Q: What does r2SCAN give for ZrMo<sub>4</sub> in R-3m, #166?
A: The average volume per atom is 16.6 Å³ per atom.

Task: estimate the HSE06 result for La<sub>2</sub>Pt<sub>2</sub>Mg in Immm, #71.
Answer: average volume per atom 23.9 Å³ per atom

Q: What does PET-OMAD-S (machine-learned potential) give for CsVP2 in Fd-3m?
A: The average volume per atom is 32.0 Å³ per atom.

Q: What does HISS+SOC give for Ca<sub>2</sub>Mg<sub>2</sub>PAsI<sub>2</sub> in P2/m, #10?
A: The average volume per atom is 28.1 Å³ per atom.

Q: What does rev-vdW-DF2 give for LaOsSi<sub>3</sub> in I4mm, #107 (under biaxial strain of -3% in the (001) plane)?
A: The average volume per atom is 17.7 Å³ per atom.

Q: What does PBEsol give for ordered Mg<sub>0.5</sub>Zn<sub>0.5</sub>Se in P-4m2, #115?
A: The average volume per atom is 24.2 Å³ per atom.

Task: estimate the SCAN result for Mg<sub>4</sub>PdAl in I422, #97.
Answer: average volume per atom 19.3 Å³ per atom

Q: What does r2SCAN give for K<sub>2</sub>MgC<sub>2</sub>O<sub>6</sub> in R-3m, #166?
A: The average volume per atom is 11.9 Å³ per atom.

Q: What does PBEsol give for YO<sub>2</sub> in P-1, #2?
A: The average volume per atom is 13.2 Å³ per atom.
Experiment gives YO2 (P21/c) a volume of 17.16 Å³/atom (diffraction).

Task: estimate the PBEsol result for HfMoGe in Pnma (+1% uniaxial strain along [010]).
Answer: average volume per atom 16.8 Å³ per atom

Q: What does PBEsol give for RbVF6 in R-3m?
A: The average volume per atom is 15.9 Å³ per atom.

Q: What does PBEsol give for Li<sub>2</sub>GeMoN<sub>4</sub> in I-4, #82?
A: The average volume per atom is 11.8 Å³ per atom.

Task: estimate the MS-PBEl result for SrLaAuGa in F-43m, #216.
Answer: average volume per atom 27.6 Å³ per atom

Task: estimate the r2SCAN result for Sr2Lu2Cu2Se3S3 in Cm (+1.5% uniaxial strain along [010]).
Answer: average volume per atom 22.6 Å³ per atom

Task: estimate the MACE-MPA-0 (machine-learned potential) result for La<sub>2</sub>NiGa in P4/mmm, #123.
Answer: average volume per atom 24.7 Å³ per atom

Q: What does HSE06 give for La<sub>3</sub>In<sub>2</sub> in Immm, #71 (under biaxial strain of -3.6% in the (010) plane)?
A: The average volume per atom is 30.9 Å³ per atom.